Task: estimate the DFT (PBEsol) result for a (1 0 0) slab of monoclinic cobalt monogermanide (thickness t = 11.4 Å).
Answer: surface energy σ 2.02 J m⁻²

Task: estimate the GFN1-xTB (tight binding) result for Ge7C (#156).
Answer: D(E) averaged from about 0.4 eV below to about 0.4 eV above E_F 0.160 states/eV per atom

Task: estimate the DFT (PBEsol) result for the (100) surface of HfO2 (P42/nmc) (7.1 Å film).
Answer: surface energy σ 1.15 J m⁻²

Experiment gives Ta2O5 (phase not stated) an electron affinity of 3.3 eV.
Task: estimate the revPBE result for a (0 1 0) slab of ditantalum pentoxide (Ta2O5) (#65) (thickness t = 6.6 Å).
Answer: electron affinity χ 3.41 eV

Task: estimate the DFT (PBE) result for HfNbAl6 (#12) (remark: without LO-TO splitting).
Answer: highest phonon wavenumber at q = 0 (without LO–TO splitting) 338 cm^-1

As measured, Ga3Te2Se (alloy, C2/m) has a band gap of 1.78 eV (nanostructure, room-temperature photoluminescence).
Q: What does PBE0@PBE give for a 2D slab of Ga3Te2Se (#8) (N = 2 layers)?
A: The computed band gap is 2.53 eV.

Q: What does PET-OMat-S (machine-learned potential) give for a neutral native Ag interstitial in Ag9InGaBi (#143) (36-atom host supercell, chemical potentials taken from the elemental phases)?
A: The defect formation enthalpy ΔH_f is 0.69 eV.

Task: estimate the vdW-DF-cx result for Ta2Se5 (#12).
Answer: D(E) averaged from about 0.4 eV below to about 0.4 eV above E_F 0.425 states/eV per atom

Q: What does PBE+D3 give for P at the O position (next to 3 Cd and 1 Zn) in ordered Mg0.25Cd0.25Zn0.5O (#160) (6.25% P-doped) (remark: doubtful)?
A: The total spin moment per cell is 0.338 μB and the largest on-site spin moment is 0.176 μB.

Q: What does PBE0@PBE give for a 2D slab of MoSTe (#8) (N = 2 layers) (remark: doubtful)?
A: The ionisation energy is 5.01 eV.

Q: What does DFT (PBE) give for a (0 1 0) slab of ordered Sn0.2Ge0.8Te (#8) (thickness t = 4.2 Å)?
A: The computed band gap is 0.38 eV.

Task: estimate the PET-OMAD-S (machine-learned potential) result for a substitutional Bi atom in trigonal tellurium (1/27 substitution).
Answer: substitution energy E_sub -0.39 eV

Task: estimate the DFT (PBEsol) result for tetragonal zircon BiVO4 (I41/amd).
Answer: computed band gap 2.50 eV

Q: What does HSE06@PBE give for Cd substituting for Ga in BaLaGaO4 (P212121) (1 in 4)?
A: The computed largest gap near E_F is 3.767 eV, the computed gap between the highest occupied and lowest unoccupied levels is 0.853 eV, the total spin moment per cell is 1 μB and the largest on-site spin moment is 0.159 μB.

Q: What does DFT (PBEsol) give for Cs4NCl (P-43m)?
A: The ω_max(Γ) of the simulation cell is 215.4 cm^-1.

Q: What does DFT-LDA give for a (11-20) slab of ordered In0.8Al0.2P0.6Sb0.4 (#160) (thickness t = 4.3 Å)?
A: The computed band gap is 1.56 eV.

Experimentally, ZnSe (F-43m) has an ionisation energy of 6.82 eV (vacuum-cleaved surface).
Q: What does DFT (PBEsol) give for a (11-20) slab of wurtzite zinc monoselenide (thickness t = 6.0 Å)?
A: The ionisation energy is 5.92 eV.

Task: estimate the DFT (PBEsol) result for ordered In0.375Al0.375Ga0.25As (#6).
Answer: directional harmonic mean hole mass ⟨1/m_h*⟩⁻¹ 0.115 m_e

Q: What does DFT (PBEsol) give for Mn substituting for Sc (site 2 of 2) in Sc2Au2SnGe (P-4m2) (1 in 8) (remark: doubtful: the moment doesn't fit the electron count, so bands are partly filled on this k-mesh)?
A: The computed gap between the highest occupied and lowest unoccupied levels is 0.000 eV.

Q: What does PET-OMAD-S (machine-learned potential) give for a (11-20) slab of ordered Ta0.5Nb0.5N (#187) (thickness t = 5.8 Å)?
A: The surface energy σ is 2.90 J m⁻².

Q: What does DFT-LDA give for a neutral vacancy on the O sublattice in ReO3-type tungstia (periodic cell with 32 atoms) (remark: doubtful)?
A: The total spin moment per cell is 0.421 μB and the largest on-site spin moment is 0.088 μB.

Task: estimate the DFT (PBE) result for a (11-20) slab of PbSb2O6-type strontium metaantimonate (thickness t = 8.0 Å).
Answer: ⟨d_NN⟩ 2.023 Å, slab thickness d between the centres of the outermost atoms 7.402 Å and separation of the closest pair of atoms 1.867 Å

Task: estimate the DFT (PBE) result for Zn4S3Se (Amm2).
Answer: enthalpy of formation -0.78 eV/atom

Task: estimate the DFT (r2SCAN) result for vanadium at the Nb position in niobium diphosphide (NbP2) (#12) (1/12 substitution).
Answer: lattice constant a 8.828 Å, unit-cell edge length b 3.278 Å, c-axis length 7.524 Å, average distance from the dopant site to its 8 nearest neighbors 2.528 Å and relative variation of the volume per atom -1.191 %

Q: What does vdW-DF-C09 give for a (10-10) slab of L1₁-ordered PtCu (thickness t = 6.3 Å) (remark: doubtful: it includes the strain energy of another functional's geometry)?
A: The surface energy σ is 2.54 J m⁻².

Q: What does DFT (PBEsol) give for a (0 1 0) slab of In2GaAsP2 (#9) (thickness t = 18.5 Å)?
A: The surface energy σ is 0.68 J m⁻².

Q: What does LAK give for Sb at the Mo position in TaMoS4 (#187) (1/4 substitution) (remark: doubtful: it includes the strain energy of another functional's geometry)?
A: The substitution energy E_sub is 4.74 eV.

Q: What does rSCAN give for a neutral native N interstitial in boron nitride (BN) (#187) (periodic cell with 48 atoms)?
A: The total spin moment per cell is 1 μB and the largest on-site spin moment is 0.156 μB.

Task: estimate the DFT (PBE) result for a (0 0 1) slab of Ag2CuAl2 (#12) (thickness t = 4.6 Å).
Answer: surface energy σ 1.00 J m⁻²

Task: estimate the SevenNet-l3i5 (machine-learned potential) result for TaVN2 (#174).
Answer: Voigt–Reuss–Hill shear modulus 65.09 GPa, VRH-averaged elastic modulus E 181.9 GPa, stiffness matrix element C11 351.8 GPa, stiffness matrix element C12 298.1 GPa, stiffness matrix element C13 208.2 GPa and stiffness matrix element C33 528.0 GPa

Q: What does PBE+D3(BJ) give for Tl at the Sr position in SrSnNCl (#160) (25% Tl-doped)?
A: The lattice constant a is 3.676 Å, the c-axis length is 22.45 Å, the average distance from the dopant site to its 6 nearest neighbors is 2.892 Å and the relative variation of the volume per atom is -1.768 %.

Q: What does DFT (PBE) give for Cu2Al3 (R-3m)?
A: The enthalpy of formation is -0.11 eV/atom.